Relaxed structures from a DFT study of Nb on C's site in Si2CN4 (Aea2)

They can include metastable forms and reference structures, such as a clean host or a free molecule. Learned potentials proposed many of the starting structures, and made any amorphous part.

A periodic cell (C23N96NbSi48, charge +1), relaxed in r2SCAN with forces of up to 0.18 eV/Å left:
168
Lattice="0 -13.9259 0 0 0 -14.5487 10.9346 -6.963 -7.2743" pbc="T T T"
N 10.255 -17.069 -21.082
N 8.785 -7.958 -19.708
Si 8.846 -9.755 -19.477
Si 7.625 -18.011 -19.361
Si 10.405 -16.761 -19.407
C 8.314 -6.87 -19.303
N 10.756 -15.146 -19.102
C 10.932 -13.965 -18.993
N 7.911 -5.787 -19.024
N 7.531 -10.483 -18.657
N 10.307 -10.147 -18.675
N 6.135 -17.63 -18.625
N 8.884 -17.107 -18.645
Si 8.728 -16.663 -16.978
Si 7.707 -10.983 -16.998
Si 4.915 -9.751 -16.958
Si 10.454 -9.744 -16.992
N 8.105 -12.623 -16.875
Si 5.991 -4.091 -16.947
C 10.932 -20.831 -16.75
N 8.359 -15.023 -16.78
C 8.231 -13.822 -16.845
N 10.803 -8.101 -16.842
N 5.215 -8.106 -16.688
C 5.439 -6.92 -16.732
N 5.671 -5.736 -16.73
N 7.511 -17.627 -16.221
N 10.242 -17.019 -16.229
N 6.19 -10.673 -16.233
N 3.414 -10.197 -16.227
N 8.934 -10.054 -16.226
N 4.768 -3.144 -16.204
Si 10.403 -16.658 -14.551
Si 0.447 -11.222 -14.558
Si 6.04 -11.085 -14.562
Si 7.683 -17.984 -14.546
Si 4.909 -16.715 -14.528
Si 3.209 -9.91 -14.542
Si 8.764 -9.691 -14.547
Si 2.297 -4.319 -14.548
N 2.865 -5.902 -14.377
N 0.228 -1.563 -14.385
N 10.795 -15.04 -14.289
C 5.493 -13.91 -14.317
N 5.788 -12.74 -14.347
N 8.397 -8.063 -14.303
C 2.802 -7.108 -14.33
C 8.242 -6.868 -14.319
N 8.094 -5.673 -14.276
N 5.207 -15.08 -14.231
N 2.75 -8.309 -14.225
N 6.162 -17.66 -13.804
N 8.884 -16.996 -13.797
N 2.006 -10.937 -13.814
N 7.538 -10.653 -13.796
N 4.755 -10.204 -13.813
N 10.271 -10.051 -13.781
N 0.74 -4.187 -13.771
N 3.415 -3.245 -13.784
Si 4.91 -9.785 -12.153
Si 8.73 -16.661 -12.116
Si 2.178 -11.188 -12.114
Si 7.705 -11.012 -12.117
Si 10.451 -9.718 -12.101
Si 0.58 -4.274 -12.055
Si 6.001 -4.127 -12.143
Si 3.259 -2.861 -12.116
C 8.254 -13.829 -11.858
N 5.252 -8.14 -11.928
C 5.457 -6.951 -11.939
N 5.668 -5.764 -11.888
N 2.85 -15.18 -11.838
N 8.362 -15.032 -11.822
C 2.691 -13.987 -11.832
N 8.154 -12.623 -11.83
N 10.892 -8.119 -11.787
N 2.53 -12.794 -11.746
N 0.164 -5.819 -11.532
N 7.514 -17.665 -11.385
N 10.238 -17.066 -11.37
N 0.665 -10.779 -11.373
N 6.171 -10.696 -11.39
N 3.403 -10.181 -11.399
N 4.789 -3.177 -11.372
N 8.9 -9.987 -11.346
N 2.085 -3.858 -11.343
Si 7.631 -18.068 -9.733
Si 10.395 -16.819 -9.677
Si 4.949 -16.712 -9.707
Si 0.509 -11.066 -9.682
Si 6.009 -11.063 -9.724
Si 3.254 -9.771 -9.732
Si 2.24 -4.14 -9.653
Si 8.84 -9.804 -9.643
N 7.912 -5.877 -9.633
N 5.359 -15.091 -9.459
C 5.538 -13.898 -9.485
N 5.734 -12.708 -9.453
N 2.904 -8.132 -9.518
C 8.333 -6.964 -9.409
C 2.76 -6.939 -9.436
N 10.657 -15.201 -9.298
N 0.107 -12.674 -9.34
N 2.627 -5.746 -9.291
N 2.031 -10.703 -8.954
N 7.503 -10.625 -8.952
N 10.274 -10.427 -8.952
N 4.767 -10.136 -8.968
N 8.827 -8.064 -9.038
N 6.151 -17.715 -8.94
N 8.892 -17.249 -8.927
N 0.717 -3.733 -8.936
N 3.443 -3.125 -8.943
Si 8.729 -16.785 -7.27
Si 7.668 -11.129 -7.309
Si 2.195 -11.049 -7.278
Si 10.562 -10.116 -7.285
Si 4.941 -9.766 -7.298
Si 0.545 -4.073 -7.258
Si 5.976 -4.119 -7.253
Si 3.284 -2.748 -7.274
N 8.026 -12.769 -7.153
N 10.61 -19.702 -7.112
N 8.253 -15.171 -7.083
C 8.146 -13.97 -7.139
N 5.372 -8.142 -7.068
Nb 9.799 -7.381 -7.099
C 5.457 -6.939 -7.054
N 2.917 -15.052 -7.013
C 2.736 -13.861 -7.035
N 2.556 -12.671 -6.995
C 0.005 -6.881 -7.025
N 0.149 -5.685 -6.972
N 5.583 -5.741 -6.983
N 8.963 -10.238 -6.569
N 7.518 -17.769 -6.504
N 0.683 -10.672 -6.534
N 6.179 -10.714 -6.537
N 3.433 -10.096 -6.533
N 2.068 -3.716 -6.53
N 4.798 -3.107 -6.509
Si 0.524 -11.052 -4.867
Si 3.265 -9.745 -4.854
Si 2.239 -4.106 -4.87
Si 4.922 -16.648 -4.829
Si 6.038 -11.009 -4.847
N 5.269 -15.008 -4.579
C 0.052 -13.88 -4.599
C 5.547 -13.834 -4.588
N 0.142 -12.68 -4.613
N 2.895 -8.118 -4.605
C 2.774 -6.918 -4.642
N 2.669 -5.72 -4.627
N 5.844 -12.663 -4.543
N 2.042 -10.716 -4.116
N 4.78 -10.102 -4.098
N 0.707 -3.799 -4.124
N 3.416 -3.118 -4.089
Si 2.197 -11.144 -2.453
Si 0.611 -4.289 -2.483
Si 3.241 -2.828 -2.396
N 2.579 -12.77 -2.257
N 0.38 -5.943 -2.331
C 2.689 -13.968 -2.195
C 0.048 -7.091 -2.204
N 2.805 -15.162 -2.087
N 0.684 -10.824 -1.685
N 2.079 -3.883 -1.666

A periodic cell (C23N96NbSi48, charge -1), relaxed in r2SCAN with forces of up to 0.11 eV/Å left:
168
Lattice="0 -13.9259 0 0 0 -14.5487 10.9346 -6.963 -7.2743" pbc="T T T"
N 10.787 -19.352 -21.645
N 10.22 -16.747 -21.067
Si 7.672 -18.062 -19.385
Si 10.373 -16.663 -19.365
Si 8.775 -9.746 -19.402
N 8.427 -8.132 -19.054
C 8.237 -6.942 -19.114
N 8.027 -5.756 -19.082
N 10.764 -15.103 -18.843
N 7.536 -10.721 -18.668
N 10.277 -10.171 -18.651
N 8.869 -17.079 -18.631
Si 8.712 -16.758 -16.951
Si 7.683 -11.107 -16.998
Si 4.936 -9.775 -16.999
Si 10.443 -9.843 -16.972
Si 5.95 -4.11 -16.971
N 8.019 -12.749 -16.758
N 5.286 -8.134 -16.762
C 5.418 -6.934 -16.757
C 8.19 -13.942 -16.726
N 10.844 -8.225 -16.673
N 5.545 -5.735 -16.693
N 8.362 -15.133 -16.63
N 7.487 -17.73 -16.226
N 10.228 -17.168 -16.217
N 6.182 -10.709 -16.24
N 3.451 -10.182 -16.237
N 8.924 -10.186 -16.227
N 4.784 -3.081 -16.22
Si 7.64 -18.108 -14.561
Si 6.003 -11.086 -14.572
Si 0.416 -10.846 -14.602
Si 8.762 -9.817 -14.555
Si 3.281 -9.712 -14.592
Si 2.235 -4.062 -14.572
Si 10.397 -16.81 -14.541
Si 4.954 -16.706 -14.538
Nb 1.212 -13.654 -14.412
N 3.022 -8.053 -14.426
C 2.886 -6.855 -14.426
N 2.785 -5.654 -14.378
N 10.78 -15.185 -14.285
C 5.506 -13.912 -14.303
N 5.612 -12.712 -14.331
N 8.412 -8.185 -14.303
C 8.207 -6.998 -14.333
N 8.002 -5.811 -14.308
N 5.4 -15.108 -14.191
N 0.212 -1.248 -14.184
N 6.132 -17.745 -13.794
N 8.871 -17.157 -13.814
N 7.518 -10.754 -13.806
N 1.985 -10.539 -13.826
N 10.27 -10.195 -13.8
N 4.775 -10.14 -13.806
N 0.693 -3.896 -13.819
N 3.421 -3.066 -13.773
N 2.26 -12.889 -12.461
Si 2.114 -11.112 -12.236
Si 8.712 -16.77 -12.147
Si 7.685 -11.121 -12.13
Si 4.904 -9.856 -12.119
Si 10.427 -9.81 -12.126
Si 0.564 -4.162 -12.142
Si 6.014 -4.21 -12.12
Si 3.313 -2.833 -12.087
C 2.682 -13.978 -12.035
N 8.259 -15.156 -11.926
C 8.161 -13.956 -11.935
N 8.05 -12.754 -11.892
N 10.761 -8.173 -11.895
C 5.402 -7.031 -11.866
C 10.888 -6.975 -11.871
N 5.669 -5.854 -11.88
N 5.122 -8.205 -11.793
N 0.262 -5.781 -11.778
N 3.048 -15.071 -11.714
C 0.039 -6.96 -11.719
N 7.526 -17.759 -11.375
N 10.242 -17.056 -11.403
N 0.655 -10.756 -11.399
N 6.168 -10.764 -11.375
N 3.418 -10.382 -11.374
N 8.909 -10.171 -11.376
N 2.068 -3.763 -11.367
N 4.806 -3.241 -11.351
Si 7.71 -18.072 -9.684
Si 4.96 -16.799 -9.674
Si 10.359 -16.589 -9.747
Si 0.503 -11.15 -9.724
Si 6.023 -11.135 -9.693
Si 3.241 -9.896 -9.722
Si 8.754 -9.772 -9.701
Si 2.227 -4.211 -9.706
N 10.479 -14.912 -9.599
N 2.849 -8.252 -9.58
C 2.731 -7.052 -9.561
C 5.496 -13.97 -9.465
C 10.887 -13.783 -9.492
N 0.166 -12.794 -9.537
N 5.688 -12.779 -9.453
N 8.333 -8.153 -9.492
C 8.229 -6.953 -9.468
N 2.612 -5.85 -9.501
C 0.028 -0.065 -9.495
N 5.295 -15.159 -9.429
N 8.097 -5.758 -9.407
N 8.877 -17.037 -8.953
N 4.758 -10.211 -8.955
N 6.182 -17.75 -8.936
N 2.015 -10.821 -8.946
N 7.525 -10.732 -8.949
N 10.257 -10.098 -8.943
N 0.715 -3.865 -8.944
N 3.443 -3.254 -8.944
Si 8.675 -16.636 -7.278
Si 2.182 -11.174 -7.261
Si 7.715 -11.039 -7.264
Si 4.906 -9.814 -7.281
Si 10.496 -9.703 -7.255
Si 0.556 -4.21 -7.261
Si 6.036 -4.174 -7.258
Si 3.276 -2.888 -7.269
N 8.069 -15.06 -7.114
C 8.104 -13.856 -7.065
N 5.197 -8.163 -7.073
C 5.457 -6.986 -7.052
N 2.884 -15.188 -7.032
C 2.72 -13.995 -7.046
N 2.552 -12.802 -7.019
N 8.12 -12.653 -6.96
C 0.008 -7.028 -7.033
N 0.17 -5.834 -6.999
N 5.704 -5.808 -6.979
N 7.536 -17.695 -6.511
N 0.676 -10.809 -6.503
N 6.174 -10.716 -6.535
N 3.404 -10.206 -6.517
N 8.925 -10.051 -6.536
N 2.07 -3.858 -6.511
N 4.791 -3.229 -6.531
Si 4.946 -16.733 -4.866
Si 6.018 -11.096 -4.862
Si 0.515 -11.137 -4.81
Si 3.236 -9.841 -4.831
Si 2.247 -4.16 -4.814
N 5.393 -15.113 -4.716
C 5.506 -13.916 -4.666
N 5.651 -12.72 -4.586
N 2.808 -8.212 -4.587
C 2.718 -7.005 -4.595
N 2.621 -5.8 -4.551
N 0.05 -12.737 -4.531
N 6.151 -17.699 -4.098
N 2.055 -10.857 -4.072
N 4.785 -10.138 -4.123
N 0.72 -3.786 -4.093
N 3.443 -3.146 -4.101
N 3.045 -14.83 -2.469
Si 0.587 -4.047 -2.394
Si 3.272 -2.575 -2.448
Si 2.146 -11.154 -2.344
N 0.343 -5.69 -2.064
N 2.148 -12.736 -1.663
N 0.711 -10.414 -1.698
N 2.073 -3.591 -1.664
C 2.385 -14.076 -1.637

A periodic cell (C23N96NbSi48, charge -3), relaxed in r2SCAN with forces of up to 0.37 eV/Å left:
168
Lattice="0 -13.9259 0 0 0 -14.5487 10.9346 -6.963 -7.2743" pbc="T T T"
N 10.233 -16.964 -21.082
Si 7.645 -18.116 -19.397
Si 10.377 -16.741 -19.396
Si 8.778 -9.821 -19.432
N 8.426 -8.187 -19.183
C 8.207 -7.003 -19.188
N 7.955 -5.825 -19.116
N 10.623 -15.109 -19.024
N 7.524 -10.74 -18.656
N 10.268 -10.216 -18.663
N 8.867 -17.162 -18.646
Si 8.715 -16.78 -16.979
Si 7.68 -11.118 -16.986
Si 4.941 -9.791 -16.97
Si 10.422 -9.795 -17.004
Si 5.964 -4.138 -16.968
C 8.193 -13.951 -16.761
N 10.748 -8.155 -16.765
N 8.326 -15.149 -16.719
N 8.065 -12.751 -16.744
N 5.387 -8.172 -16.728
C 5.494 -6.971 -16.749
N 5.616 -5.773 -16.712
N 7.495 -17.734 -16.221
N 10.231 -17.122 -16.224
N 6.171 -10.762 -16.229
N 8.91 -10.164 -16.233
N 3.431 -10.089 -16.233
N 4.77 -3.173 -16.223
Si 10.377 -16.753 -14.553
Si 4.902 -16.73 -14.556
Si 0.506 -11.053 -14.552
Si 6.007 -11.113 -14.551
Si 3.268 -9.762 -14.555
Si 8.749 -9.793 -14.561
Si 2.251 -4.16 -14.564
Si 7.63 -18.078 -14.545
C 2.923 -6.921 -14.367
N 2.906 -5.716 -14.408
N 5.355 -15.123 -14.281
N 10.714 -15.108 -14.31
Nb 1.319 -13.996 -14.298
C 5.506 -13.93 -14.309
C 10.923 -13.92 -14.331
N 5.699 -12.74 -14.272
N 0.078 -12.621 -14.303
N 8.384 -8.161 -14.317
N 2.979 -8.12 -14.268
C 8.19 -6.971 -14.322
N 7.996 -5.783 -14.267
N 0.21 -1.509 -14.189
N 6.12 -17.715 -13.798
N 8.864 -17.122 -13.803
N 7.527 -10.742 -13.8
N 2.031 -10.644 -13.795
N 4.791 -10.148 -13.807
N 10.258 -10.144 -13.798
N 0.688 -4.123 -13.813
N 3.389 -3.11 -13.803
C 2.475 -13.89 -12.358
Si 8.704 -16.759 -12.127
Si 2.208 -11.156 -12.14
Si 7.669 -11.101 -12.121
Si 4.922 -9.778 -12.132
Si 10.41 -9.777 -12.118
Si 0.592 -4.226 -12.106
Si 5.948 -4.121 -12.118
Si 3.223 -2.644 -12.122
C 10.927 -20.876 -11.892
N 8.297 -15.128 -11.916
C 8.171 -13.93 -11.906
N 5.365 -8.154 -11.895
N 10.759 -8.145 -11.866
C 5.462 -6.952 -11.899
N 2.937 -14.993 -11.781
N 2.632 -12.71 -11.766
N 8.05 -12.73 -11.844
N 5.571 -5.751 -11.844
C 0.003 -6.984 -11.722
N 0.305 -5.821 -11.6
N 7.489 -17.729 -11.381
N 10.222 -17.086 -11.38
N 0.683 -10.703 -11.376
N 6.151 -10.742 -11.381
N 3.406 -10.084 -11.389
N 8.894 -10.145 -11.372
N 2.076 -3.755 -11.377
N 4.764 -3.128 -11.383
Si 7.638 -18.108 -9.704
Si 4.931 -16.707 -9.716
Si 10.367 -16.733 -9.694
Si 0.537 -11.105 -9.724
Si 5.98 -11.101 -9.708
Si 3.255 -9.762 -9.719
Si 8.762 -9.822 -9.678
Si 2.23 -4.106 -9.714
N 10.498 -15.064 -9.456
C 0.008 -13.926 -9.501
C 10.907 -13.928 -9.506
C 8.207 -7.002 -9.456
N 7.936 -5.827 -9.465
N 5.374 -15.114 -9.371
C 5.476 -13.916 -9.445
N 0.169 -12.733 -9.427
N 5.619 -12.72 -9.427
N 8.448 -8.182 -9.412
N 2.915 -8.123 -9.419
C 2.768 -6.925 -9.447
N 2.629 -5.728 -9.404
N 6.128 -17.721 -8.958
N 7.493 -10.744 -8.954
N 4.766 -10.132 -8.952
N 8.866 -17.172 -8.948
N 2.027 -10.697 -8.94
N 10.235 -10.284 -8.942
N 0.711 -3.766 -8.947
N 3.43 -3.143 -8.94
Si 8.706 -16.767 -7.28
Si 2.187 -11.078 -7.275
Si 7.663 -11.127 -7.284
Si 10.491 -9.931 -7.251
Si 4.926 -9.785 -7.274
Si 0.554 -4.132 -7.277
Si 5.984 -4.144 -7.281
Si 3.276 -2.793 -7.271
N 8.182 -15.167 -7.086
C 8.088 -13.968 -7.093
N 2.909 -15.093 -6.991
C 2.729 -13.902 -7.04
N 7.972 -12.769 -7.046
N 2.547 -12.711 -7.028
N 5.302 -8.159 -7.012
C 5.443 -6.962 -7.044
N 0.192 -5.769 -7.02
N 5.578 -5.766 -7.015
N 7.505 -17.76 -6.524
N 0.679 -10.716 -6.511
N 6.152 -10.743 -6.528
N 8.916 -10.228 -6.538
N 3.415 -10.132 -6.513
N 2.058 -3.763 -6.523
N 4.78 -3.174 -6.52
Si 4.936 -16.73 -4.84
Si 0.533 -11.085 -4.827
Si 6.004 -11.102 -4.849
Si 3.256 -9.786 -4.825
Si 2.232 -4.108 -4.839
N 5.404 -15.12 -4.66
C 5.502 -13.921 -4.631
N 0.134 -12.717 -4.613
N 5.644 -12.724 -4.576
N 2.915 -8.139 -4.588
C 2.76 -6.943 -4.626
N 2.608 -5.746 -4.617
N 6.136 -17.727 -4.098
N 2.036 -10.732 -4.08
N 4.789 -10.132 -4.105
N 0.702 -3.776 -4.111
N 3.427 -3.135 -4.089
Si 2.212 -11.161 -2.371
Si 0.583 -4.16 -2.433
Si 3.248 -2.66 -2.398
N 3.053 -14.975 -2.243
N 0.362 -5.824 -2.236
N 2.633 -12.71 -2.096
C 2.432 -13.953 -1.685
N 0.706 -10.6 -1.677
N 2.058 -3.745 -1.678

A periodic cell (C23N96NbSi48, charge -2, atomic moments summing to 0.6 μB), relaxed in r2SCAN with forces of up to 0.18 eV/Å left:
168
Lattice="0 -13.9259 0 0 0 -14.5487 10.9346 -6.963 -7.2743" pbc="T T T"
N 10.852 -19.328 -21.524
N 10.204 -16.716 -21.071
Si 7.67 -18.073 -19.388
Si 10.367 -16.643 -19.367
Si 8.761 -9.759 -19.41
N 8.382 -8.148 -19.077
C 8.218 -6.954 -19.125
N 8.024 -5.766 -19.08
N 10.705 -15.067 -18.841
N 7.528 -10.737 -18.665
N 10.264 -10.159 -18.652
N 8.862 -17.085 -18.632
Si 8.704 -16.767 -16.953
Si 7.678 -11.118 -16.995
Si 4.935 -9.797 -16.992
Si 10.429 -9.819 -16.978
Si 5.947 -4.13 -16.971
N 5.325 -8.159 -16.783
C 5.436 -6.958 -16.765
C 8.183 -13.952 -16.721
N 8.032 -12.756 -16.75
N 10.795 -8.196 -16.672
N 5.549 -5.757 -16.692
N 8.334 -15.146 -16.628
N 7.484 -17.748 -16.226
N 10.221 -17.162 -16.214
N 6.176 -10.738 -16.234
N 3.446 -10.181 -16.232
N 8.913 -10.184 -16.228
N 4.777 -3.108 -16.23
C 2.434 -14.079 -16.139
Si 7.633 -18.115 -14.557
Si 5.993 -11.103 -14.562
Si 0.435 -10.837 -14.559
Si 8.752 -9.827 -14.553
Si 3.288 -9.686 -14.589
Si 2.236 -4.035 -14.563
Si 10.385 -16.807 -14.54
Si 4.947 -16.714 -14.55
N 3.128 -8.01 -14.474
C 2.927 -6.823 -14.442
N 2.772 -5.63 -14.367
N 10.754 -15.174 -14.283
N 5.46 -15.128 -14.254
C 10.932 -13.983 -14.322
C 5.525 -13.926 -14.312
Nb 1.249 -13.71 -14.348
N 5.617 -12.724 -14.298
N 8.384 -8.199 -14.292
C 8.197 -7.008 -14.328
N 8.012 -5.818 -14.306
N 0.129 -1.24 -14.225
N 6.124 -17.757 -13.8
N 8.864 -17.162 -13.809
N 7.517 -10.771 -13.805
N 1.98 -10.435 -13.799
N 10.263 -10.196 -13.801
N 4.779 -10.14 -13.806
N 0.687 -3.883 -13.822
N 3.424 -3.047 -13.783
N 2.256 -12.825 -12.481
C 2.564 -14.073 -12.416
Si 2.118 -11.127 -12.241
Si 8.703 -16.778 -12.142
Si 7.673 -11.128 -12.126
Si 4.902 -9.849 -12.119
Si 10.418 -9.813 -12.125
Si 5.986 -4.189 -12.119
Si 0.572 -4.133 -12.142
Si 3.294 -2.708 -12.095
N 8.261 -15.157 -11.936
C 8.158 -13.957 -11.923
N 8.05 -12.756 -11.861
N 10.763 -8.177 -11.898
C 5.407 -7.017 -11.866
C 10.886 -6.978 -11.877
N 5.637 -5.832 -11.867
N 5.175 -8.201 -11.805
N 0.265 -5.753 -11.768
N 3.084 -14.986 -11.706
C 0.016 -6.929 -11.715
N 7.511 -17.759 -11.375
N 10.231 -17.069 -11.395
N 6.161 -10.768 -11.373
N 0.657 -10.708 -11.394
N 3.414 -10.329 -11.374
N 8.897 -10.169 -11.382
N 2.068 -3.718 -11.376
N 4.795 -3.205 -11.359
Si 7.693 -18.082 -9.687
Si 4.955 -16.777 -9.685
Si 10.354 -16.616 -9.733
Si 0.509 -11.126 -9.735
Si 6.001 -11.134 -9.693
Si 3.238 -9.865 -9.726
Si 8.745 -9.787 -9.703
Si 2.225 -4.17 -9.726
N 10.472 -14.933 -9.59
N 2.866 -8.216 -9.55
C 2.732 -7.016 -9.556
C 10.892 -13.807 -9.495
N 0.169 -12.771 -9.53
N 8.332 -8.166 -9.488
C 8.222 -6.966 -9.47
N 2.6 -5.815 -9.515
C 0.015 -0.04 -9.498
N 5.348 -15.16 -9.381
C 5.493 -13.966 -9.446
N 5.652 -12.769 -9.441
N 8.084 -5.771 -9.418
N 8.864 -17.056 -8.954
N 7.51 -10.742 -8.954
N 0.712 -3.832 -8.951
N 6.164 -17.759 -8.943
N 2.01 -10.782 -8.939
N 4.751 -10.193 -8.948
N 10.24 -10.135 -8.948
N 3.44 -3.231 -8.942
Si 8.666 -16.647 -7.281
Si 2.174 -11.158 -7.265
Si 7.699 -11.058 -7.269
Si 4.903 -9.816 -7.272
Si 10.475 -9.707 -7.262
Si 0.554 -4.196 -7.274
Si 6.025 -4.177 -7.264
Si 3.273 -2.875 -7.271
N 8.024 -15.081 -7.13
C 8.07 -13.878 -7.079
N 2.89 -15.174 -7.02
C 2.716 -13.983 -7.049
N 2.536 -12.79 -7.03
N 8.097 -12.675 -6.972
N 5.215 -8.173 -7.041
C 5.452 -6.991 -7.041
N 0.174 -5.827 -7.029
N 5.679 -5.808 -6.985
N 7.529 -17.711 -6.515
N 0.67 -10.796 -6.498
N 6.161 -10.736 -6.532
N 3.398 -10.201 -6.508
N 8.908 -10.081 -6.538
N 2.061 -3.843 -6.514
N 4.786 -3.228 -6.531
Si 4.944 -16.749 -4.863
Si 6.01 -11.113 -4.858
Si 0.512 -11.136 -4.806
Si 3.231 -9.852 -4.817
Si 2.238 -4.159 -4.819
N 5.409 -15.133 -4.708
C 5.508 -13.935 -4.661
N 5.642 -12.737 -4.588
N 2.82 -8.216 -4.57
C 2.718 -7.01 -4.6
N 2.61 -5.806 -4.58
N 0.042 -12.739 -4.545
N 6.145 -17.723 -4.099
N 2.046 -10.861 -4.057
N 4.779 -10.157 -4.116
N 0.708 -3.797 -4.096
N 3.436 -3.151 -4.102
N 3.054 -14.836 -2.46
Si 0.583 -4.063 -2.394
Si 3.267 -2.579 -2.446
Si 2.141 -11.178 -2.319
N 0.362 -5.716 -2.083
N 0.7 -10.44 -1.683
N 2.062 -3.595 -1.667
N 2.177 -12.748 -1.633

A periodic cell (C23N96NbSi48, atomic moments summing to 0.6 μB), relaxed in r2SCAN with forces of up to 0.12 eV/Å left:
168
Lattice="0 -13.9259 0 0 0 -14.5487 10.9346 -6.963 -7.2743" pbc="T T T"
N 10.672 -19.669 -21.563
N 10.247 -17.033 -21.085
N 8.722 -7.981 -19.738
Si 8.831 -9.769 -19.497
Si 7.623 -18.037 -19.357
Si 10.385 -16.744 -19.41
C 8.279 -6.894 -19.311
N 10.706 -15.125 -19.074
C 10.911 -13.945 -18.993
N 7.898 -5.808 -19.003
N 7.52 -10.496 -18.655
N 10.293 -10.135 -18.675
N 6.13 -17.641 -18.623
N 8.875 -17.12 -18.639
Si 8.717 -16.672 -16.976
Si 7.7 -10.99 -17
Si 4.915 -9.754 -16.962
Si 10.439 -9.741 -16.995
N 8.098 -12.631 -16.868
Si 5.983 -4.093 -16.945
C 10.92 -20.827 -16.758
N 8.338 -15.033 -16.774
C 8.217 -13.832 -16.84
N 10.782 -8.097 -16.822
N 5.231 -8.11 -16.71
C 5.437 -6.92 -16.735
N 5.651 -5.734 -16.714
N 7.503 -17.635 -16.217
N 10.231 -17.021 -16.22
N 6.185 -10.679 -16.231
N 3.412 -10.177 -16.227
N 8.925 -10.065 -16.223
N 4.762 -3.142 -16.206
Si 6.032 -11.083 -14.558
Si 7.67 -17.998 -14.542
Si 4.904 -16.715 -14.528
Si 10.389 -16.671 -14.539
Si 0.445 -11.201 -14.545
Si 3.215 -9.88 -14.541
Si 8.758 -9.707 -14.542
Si 2.278 -4.283 -14.548
N 2.859 -5.863 -14.376
N 0.162 -1.549 -14.393
N 10.775 -15.048 -14.277
C 5.482 -13.908 -14.321
N 5.756 -12.734 -14.348
N 8.388 -8.081 -14.297
C 2.814 -7.069 -14.332
C 8.226 -6.886 -14.319
N 8.069 -5.693 -14.291
N 5.219 -15.082 -14.239
N 2.783 -8.272 -14.231
N 6.151 -17.663 -13.803
N 8.875 -17.022 -13.787
N 2.009 -10.887 -13.812
N 7.535 -10.675 -13.796
N 4.758 -10.187 -13.811
N 10.266 -10.068 -13.78
N 0.729 -4.157 -13.778
N 3.405 -3.217 -13.781
Si 8.706 -16.703 -12.097
Si 2.168 -11.162 -12.121
Si 7.698 -11.037 -12.113
Si 4.914 -9.792 -12.143
Si 10.437 -9.743 -12.093
Si 0.571 -4.246 -12.07
Si 5.993 -4.144 -12.139
Si 3.262 -2.842 -12.11
C 8.229 -13.864 -11.864
N 5.271 -8.161 -11.886
C 5.437 -6.966 -11.938
N 5.592 -5.772 -11.944
N 2.875 -15.153 -11.824
N 8.332 -15.067 -11.821
C 2.693 -13.963 -11.835
N 2.52 -12.771 -11.76
N 8.135 -12.658 -11.848
N 10.889 -8.145 -11.796
N 0.17 -5.801 -11.551
N 7.502 -17.714 -11.374
N 10.227 -17.092 -11.368
N 0.66 -10.746 -11.374
N 6.158 -10.732 -11.392
N 3.4 -10.173 -11.397
N 4.787 -3.182 -11.368
N 8.891 -10.021 -11.348
N 2.073 -3.828 -11.346
Si 7.645 -18.206 -9.721
Si 10.367 -16.836 -9.672
Si 4.969 -16.748 -9.698
Si 0.501 -11.053 -9.689
Si 6 -11.091 -9.723
Si 3.253 -9.774 -9.729
N 7.876 -5.979 -9.694
Si 2.231 -4.133 -9.663
Si 8.817 -9.779 -9.634
C 5.527 -13.93 -9.479
N 5.685 -12.734 -9.471
N 2.913 -8.134 -9.5
N 5.378 -15.127 -9.43
N 0.103 -12.669 -9.37
C 2.753 -6.941 -9.442
N 10.605 -15.201 -9.321
N 2.599 -5.749 -9.321
C 8.46 -6.881 -9.052
N 2.021 -10.699 -8.953
N 7.491 -10.668 -8.958
N 10.249 -10.464 -8.963
N 4.758 -10.158 -8.966
N 8.82 -8.132 -8.975
N 6.149 -17.767 -8.939
N 8.878 -17.288 -8.927
N 0.711 -3.723 -8.94
N 3.446 -3.14 -8.945
Si 8.711 -16.817 -7.282
Si 7.657 -11.162 -7.315
Si 2.181 -11.058 -7.281
Si 10.533 -10.087 -7.307
Si 4.936 -9.787 -7.297
Si 5.975 -4.155 -7.255
Si 0.543 -4.075 -7.263
Si 3.289 -2.763 -7.278
C 8.087 -14.014 -7.15
N 7.953 -12.815 -7.163
N 8.195 -15.213 -7.093
N 5.352 -8.163 -7.061
Nb 9.743 -7.295 -7.134
N 2.925 -15.064 -7.019
C 2.732 -13.875 -7.048
N 2.54 -12.686 -7.017
C 5.438 -6.961 -7.036
C -0.001 -6.891 -7.03
N 0.158 -5.697 -6.996
N 5.544 -5.763 -6.941
N 8.954 -10.313 -6.558
N 7.514 -17.808 -6.498
N 0.673 -10.685 -6.527
N 6.167 -10.737 -6.535
N 3.423 -10.116 -6.533
N 2.066 -3.724 -6.532
N 4.8 -3.125 -6.513
Si 0.517 -11.073 -4.858
Si 3.256 -9.757 -4.856
Si 2.233 -4.114 -4.87
Si 4.92 -16.665 -4.835
Si 6.03 -11.024 -4.845
N 5.266 -15.024 -4.588
C 0.05 -13.906 -4.598
C 5.541 -13.849 -4.587
N 0.159 -12.706 -4.618
N 2.886 -8.128 -4.607
C 2.773 -6.927 -4.649
N 2.679 -5.726 -4.643
N 5.831 -12.677 -4.529
N 2.035 -10.72 -4.111
N 4.77 -10.115 -4.099
N 0.702 -3.821 -4.125
N 3.412 -3.124 -4.091
Si 0.598 -4.301 -2.476
Si 2.188 -11.129 -2.441
Si 3.234 -2.821 -2.399
N 0.43 -5.969 -2.326
C 2.697 -13.95 -2.191
N 2.585 -12.752 -2.234
C 0.044 -7.104 -2.211
N 2.824 -15.144 -2.105
N 0.683 -10.804 -1.677
N 2.069 -3.865 -1.67
